DFT results

Within r²SCAN+D3(BJ)-ATM, monoclinic BiSbAlS₄Br [Cm, No. 8] (-0.8% biaxial strain parallel to (001)) is found to have a volume of 23.5 Å3/atom. Mo2O2Br7Cl [P1] was studied in r²SCAN+D3(BJ), where its ΔEf equals -1.13 eV per atom. Within hybrid DFT (HSE06), cubic CrC [Fm-3m, No. 225] (-1.6% biaxial strain parallel to (110)) is found to have a mean density of states in a window of roughly ±0.2 eV centred on EF of 0.174 states/eV per atom, a spin polarisation in the vicinity of the Fermi level of 65.02 %, a largest single-site spin moment (m_max) of 2.256 μB, an energy difference ΔE with respect to the unstrained lattice of 5.607 meV/atom and an average of the two in-plane principal stresses (tension taken as positive) of -6.777 GPa. HfTiFe10 [C2/m] was studied in DFT (r2SCAN) (remark: doubtful), where its theoretical electronic band gap equals 0.00 eV. AlInO2 [I4mm] (+2% uniaxial strain along [110]) was studied in r²SCAN+D4, where its volume equals 15.1 Å3/atom. Within DFT (PBEsol), In2Al2As3Bi [Pmm2] is found to have a ΔEf of -0.17 eV per atom. Within r²SCAN+rVV10, rhombohedral Sr₂SCl₂ [R-3m, No. 166] is found to have a volume of 29.6 Å3/atom. In the lab, GeI2 (P-3m1) shows a band gap of 2.59 eV (optical measurement). Within RS-DDH+SOC, rhombohedral GeI₂ [R-3m, No. 166] is found to have a theoretical electronic band gap of 2.55 eV. monoclinic Pd₃LiAg₂O₆ [P2/m, No. 10] was studied in DFT (PBEsol) (remark: without LO-TO splitting), where its highest Γ-point phonon frequency equals 598 cm^-1. trigonal Sc₂AgGa₃ [P3m1, No. 156] was studied in hybrid DFT (HSE06), where its volume equals 18.5 Å3/atom. Within PET-OMAD-S (machine-learned potential), Heusler TiCu₂Al (-1% biaxial strain parallel to (110)) is found to have an energy difference ΔE with respect to the unstrained lattice of 2.203 meV/atom and an average of the two in-plane principal stresses (tension taken as positive) of -2.724 GPa. monoclinic Cs₂RbTlF₄ [P2/m, No. 10] was studied in HSE12s, where its theoretical minimum direct band gap equals 5.642 eV, its Hill-averaged shear modulus GH equals 11.42 GPa, its Hill Young's modulus EH equals 30.04 GPa, its Poisson's ratio νH in the Hill approximation equals 0.315, its longitudinal wave speed cL in a polycrystal equals 2.830 km/s and its transverse elastic wave velocity in the polycrystal equals 1.471 km/s. Within DSH+SOC, orthorhombic PbLaAuSeTe₂ [Cmcm, No. 63] is found to have a theoretical electronic band gap of 0.98 eV. rhombohedral Rb₄HgP₂ [R-3m, No. 166] was studied in GAM, where its harmonic mean of the directional hole effective masses equals 2.170 m0, its Hill-averaged shear modulus GH equals 6.99 GPa, its Hill Young's modulus EH equals 18.04 GPa, its elastic stiffness constant C11 equals 24.73 GPa and its elastic stiffness constant C12 equals 9.19 GPa. cubic LiYAuIn [F-43m, No. 216] was studied in HSEsol, where its theoretical minimum direct band gap equals 1.268 eV. In the lab, YVO4 (I41/amd) at ambient pressure shows a highest zone-centre phonon of 891 cm⁻¹ (powder, FT-Raman). Within DFT (r2SCAN), wakefieldite (YVO₄) (under 6 GPa) (remark: without LO-TO splitting) is found to have a highest Γ-point phonon frequency of 948 cm^-1. cubic RuNiZnGa [F-43m, No. 216] was studied in vdW-DF2, where its volume equals 14.2 Å3/atom. Within PET-OMat-S (machine-learned potential), Ca2LuS3 [P-3m1] (remark: without LO-TO splitting) is found to have a highest Γ-point phonon frequency of 294 cm^-1. Within DFT (PBEsol), TiTaNbAl [F-43m] is found to have a theoretical electronic band gap of 0.00 eV. Within hybrid DFT (HSE06), tetragonal Co₂TiSi₂ [I4/mmm, No. 139] (remark: without LO-TO splitting) is found to have a highest Γ-point phonon frequency of 566 cm^-1. Within WC, trigonal BaMgPd₂Zn₂ [P-3m1, No. 164] is found to have a volume of 20.9 Å3/atom. Within DFT (PBEsol), trigonal Ca₂SF₂ [P-3m1, No. 164] (remark: without LO-TO splitting) is found to have a highest Γ-point phonon frequency of 326 cm^-1. Within AM05, orthorhombic In₃SbSeS [Cmcm, No. 63] (remark: doubtful: it includes the strain energy of another functional's geometry) is found to have a mixing energy relative to In₃SbSe₂ and In₃SbS₂ in the I4/mmm structure of 0.026 meV/atom. When Li3N (P6/mmm) is measured, the volume is 11.36 Å³/atom (diffraction). Within DFT (LDA), Li3N [Pm-3m] is found to have a volume of 14.0 Å3/atom. Within DFT (PBEsol), Ba2SrSO6 [Fm-3m] (remark: without LO-TO splitting) is found to have a highest Γ-point phonon frequency of 743 cm^-1. tetragonal Ba₂YO₃F [P4/nmm, No. 129] was studied in hybrid DFT (HSE06), where its theoretical electronic band gap equals 4.94 eV. tetragonal BeCuAgGeSe₄ [I-4, No. 82] was studied in HISS+SOC, where its theoretical electronic band gap equals 0.99 eV. Within TPSS, SnAu2InSb2 [P-4m2] (remark: doubtful) is found to have a mean density of states in a window of roughly ±0.2 eV centred on EF of 0.526 states/eV per atom. Within r²SCAN+D3(BJ), rhombohedral ZnIn₂Se₄ [R3m, No. 160] is found to have a ΔEf of -0.68 eV per atom. Within DFT (PBEsol), HfThCl8 [I-4m2] is found to have a volume of 24.4 Å3/atom. Within DFT (PBEsol), tetragonal LaHf₂In₃ [P4/mmm, No. 123] (remark: doubtful: the cell is unstable against strain in DFT) is found to have an elastic stiffness constant C11 of 53.96 GPa, an elastic stiffness constant C12 of 115.9 GPa, an elastic stiffness constant C13 of 69.34 GPa, an elastic stiffness constant C33 of 106.5 GPa and an elastic stiffness constant C44 of 46.67 GPa. Within SCAN, tetragonal ScPtAu [I4mm, No. 107] (remark: doubtful: it includes the strain energy of another functional's geometry) is found to have a ΔEf of -1.10 eV per atom.